DFT results

According to MS2, K2Au2SnS4 (P-1) has a cell volume per atom of 28 Å³/atom. Experimentally, it has a volume of 26.85 Å³/atom (diffraction).

At the vdW-DF3-opt2 level, SrSn2Se4 (Fdd2) (remark: it relaxed far from the starting structure) shows a cell volume per atom of 30 Å³/atom. As measured, it has a volume of 28.99 Å³/atom (293 K, diffraction).

At the revTPSS level, CdCl2-type CoCl2 (R-3m) (remark: it relaxed far from the starting structure) shows a formation energy from the elements of -0.7 eV per atom. When it is measured, the formation enthalpy is -76.48 kcal/mol.

According to G₀W₀@r2SCAN, Pb3Bi(PO4)3 (Cc) (at the r2SCAN geometry) has a calculated Eg (direct) of 6.07 eV.

At the revTPSS level, perovskite YFeO3 shows a formation energy from the elements of -2.5 eV per atom.

At the MS2 level, chalcanthite (CuSO4·5H2O) shows a cell length a of 5.978 Å, a unit cell dimension b of 6.063 Å, a lattice parameter c of 10.860 Å, an α of 77.59 °, a lattice angle β of 82.12 ° and an angle between the a and b axes of 73.01 °. Experiment gives it a = 5.968, b = 6.096, c = 10.637 Å (single crystal, 100 K, single-crystal X-ray diffraction, on the paper's own axes).

At the revTPSS level, Rb2Cu2TiS4 (P4_2/mcm) shows a cell volume per atom of 23 Å³/atom. Experimentally, it has a volume of 22.95 Å³/atom (153 K, diffraction).

At the LDA level, C15 HfV2 (Fd-3m) shows a cell volume per atom of 15 Å³/atom. Experimentally, it has a volume of 16.54 Å³/atom (diffraction).

At the HISS level, NaCl-type YbSe (geometry optimized at the r²SCAN+rVV10 level) shows a calculated Eg (direct) of 1.66 eV.

At the revPBE+D3 level, HoB2 (P6/mmm) shows a cell length a of 3.243 Å and a lattice parameter c of 3.799 Å. When it is measured, a = 3.283, c = 3.815 Å (polycrystal, powder X-ray diffraction).

At the LDA level, rhombohedral Bi2Te3 shows an isotropic modulus of rigidity of 24.7 GPa, an isotropic modulus of elasticity E of 61.7 GPa, a polycrystalline Poisson's ratio ν of 0.247, a C11 of 79.7 GPa, a C12 of 20.6 GPa and a C13 of 29.2 GPa. Experimentally, Bi2Te3 (R-3m) has a shear modulus of 18 GPa (polycrystal, 300 K, resonant ultrasound), a Young's modulus of 32 GPa, a C11 of 68.47 GPa (single crystal, 300 K, sound velocity), a C12 of 21.8 GPa (280 K, ultrasound) and a C13 of 27 GPa (280 K, ultrasound).

At the rev-vdW-DF2 level, BiO(IO3) (Pca2_1) shows a formation energy from the elements of -0.9 eV per atom.

According to rev-vdW-DF2, W5B21 (P6_3/m) has a cell length a of 8.981 Å and a lattice parameter c of 6.359 Å.

At the revPBE+D3 level, body-centered cubic Na shows a C33 of 10.2 GPa, a C44 of 7.3 GPa and a C66 of 7.3 GPa. As measured, it has a C44 of 4.2 GPa (cubic, single crystal, 298 K, adiabatic).

At the revPBE+D3 level, θ-Fe4Al13 shows a longitudinal velocity of sound of 7.90 km s⁻¹, a transverse sound velocity of 4.65 km s⁻¹ and a Debye characteristic temperature of 640 K.

According to PBE+D3, Pd2ZrSn (Fm-3m) has a cell length a of 6.556 Å. In the lab, it shows a = 6.561 Å (cubic MnCu2Al-type full Heusler, 300 K, powder XRD).